Simulation summary

When unstrained BN (F-43m) is measured, the volume is 5.91 Å³/atom (diffraction). With PET-OMAD-S (machine-learned potential), we obtain for boron nitride in F-43m (ε_biax = -0.5% in the (111) plane) a volume per atom of 6 Å^3/atom.

Calculations on Zr4Se7S in Cm with LDA (remark: doubtful: it includes the strain energy of another functional's geometry) yield a ΔH_mix relative to ZrS2 (P63mc) and ZrSe2 (P63mc) of 0.953 meV per atom.